Calculated properties

Zr2Pt2SnSi [R3m, #160]; PBEsol; bulk modulus: 157 GPa
Ga2AlP2As [Imm2, #44]; PBEsol (remark: without LO-TO splitting); highest zone-center phonon frequency: 427 cm⁻¹
Mg3Cd [Fm-3m]; SevenNet-0 (machine-learned potential); volume: 21.9 Å³ per atom
RaSrSe2 [R-3m, #166]; PBEsol; bulk modulus: 41 GPa
HfSn2O6 [Cm, #8]; LDA (remark: doubtful: it includes the strain energy of another functional's geometry); formation energy: -2.63 eV per atom
CsRbAu2Te2Se4 [C2]; PBEsol (remark: doubtful); mean electronic relative permittivity: 10.31; long-wavelength refractive index (mean over directions): 3.212
Ag2SnSb2 [R-3m, #166]; PET-OMat-S (machine-learned potential) (remark: doubtful: it relaxed to a cell whose proportions differ from the given one's by over 8%); elastic constant C11: 73.53 GPa; elastic constant C12: 45.27 GPa; elastic constant C13: 48.85 GPa; elastic constant C33: 50.99 GPa; elastic constant C44: -0.01 GPa
In2GaTe2Se [P-3m1, #164], +3% (11-20) biaxial strain, out-of-plane dimension fixed; HSEsol; calculated band gap: 0.00 eV
BaScAu2Ga2 [P-3m1, #164]; HSE06; density of states within about 0.2 eV of the Fermi level: 0.404 states/eV per atom; shear modulus (Hill average): 31.63 GPa; Young's modulus (Hill average): 82.17 GPa; elastic constant C11: 149.4 GPa; elastic constant C12: 68.61 GPa; elastic constant C13: 23.37 GPa
Cu4Sn2Se3STe2 [P1, #1]; r2SCAN (remark: without LO-TO splitting); highest zone-center phonon frequency: 309 cm⁻¹
Cu2InAlSe4 [I-4, #82]; LDA; volume: 22.0 Å³ per atom
HfZr3B4 [Cm]; r2SCAN; density of states within about 0.2 eV of the Fermi level: 0.629 states/eV per atom
Y2TeSe3 [P-4m2, #115]; SevenNet-0 (machine-learned potential); lowest optical phonon at the zone centre (negative if imaginary): 49.52 cm⁻¹
MoCl6 [P-31m], at 0.5 GPa; PBE0; calculated smallest direct gap: 2.665 eV
LiAlO2 [Pna21]; optPBE-vdW; formation energy: -2.99 eV per atom [experimental value: LiAlO2 (P41212): formation enthalpy -1190 kJ/mol (298 K, Kubaschewski's thermochemical tables)]
LuScHf2Ge8 [Cm, #8]; PBEsol; longitudinal speed of sound in a polycrystal: 4.728 km/s; transverse speed of sound in a polycrystal: 2.856 km/s; elastic Debye temperature: 359.4 K
Pb2BiSbSe5 [Cm, #8]; LDA; calculated band gap: 0.60 eV
InGaS3 [P63/mmc, #194]; LDA; calculated band gap: 0.00 eV [experimental value: InGaS3 (P61): band gap 2.73 eV (imaging spectroscopic ellipsometry)]
kotulskite (PdTe) [P63/mmc], +1.2% biaxial strain in the (10-10) plane; PBEsol; volume: 21.2 Å³ per atom [experimental value: unstrained PdTe (P63/mmc): volume 21.17 Å³/atom (diffraction)]
GaBr [C2/m, #12], lattice fixed to that of GaCl; PET-OMAD-S+D3(BJ) (machine-learned potential) (remark: without LO-TO splitting); highest zone-center phonon frequency: 339 cm⁻¹
CaIn4Sb2 [R-3m, #166]; HSE06; calculated band gap: 0.00 eV
CdZn3O4 [P-4m2]; rev-vdW-DF2; volume: 13.1 Å³ per atom
A15 Mo3Pt [Pm-3n, #223]; HSE06; density of states within about 0.4 eV of the Fermi level: 0.762 states/eV per atom
NbHfTaC3 [Imm2, #44]; HSE06; formation energy: -0.85 eV per atom
Mg3ZnO4 [Pm, #6]; BLYP; formation energy: -2.60 eV per atom
As4Se3Te3 [Cm, #8], biaxially strained by -3% in the (100) plane; M08-SO; calculated smallest direct gap: 2.533 eV
eta-Mn3N2 [I4/mmm, #139], -2.4% uniaxial strain parallel to [001]; optB86b-vdW; density of states within about 0.4 eV of the Fermi level: 0.667 states/eV per atom; largest spin moment on one atom: 2.593 μB; energy relative to the unstrained cell: 6.707 meV/atom; uniaxial stress, positive in tension: -9.647 GPa [experimental value: unstrained Mn3N2 (I4/mmm): ordered moment 3.4 μB (for Mn, 11 K, neutron powder diffraction)]
Pb5S2Se2Te [R3m, #160]; r2SCAN; volume: 29.3 Å³ per atom
K2MgZrS4 [P2/m]; GW (G₀W₀@HSE06); calculated smallest direct gap: 2.904 eV
Cs2SrPb2Se4 [C2/m, #12]; r2SCAN; lowest optical phonon at the zone centre (negative if imaginary): 26.71 cm⁻¹; mean electronic relative permittivity: 5.369; long-wavelength refractive index (mean over directions): 2.317
Be2SSe [P-4m2, #115]; HSE06; calculated band gap: 3.40 eV
SBr [Aea2, #41]; PET-OMat-S+D3(BJ) (machine-learned potential) (remark: doubtful: it relaxed to a cell whose proportions differ from the given one's by over 8%); lowest optical phonon at the zone centre (negative if imaginary): 31.76 cm⁻¹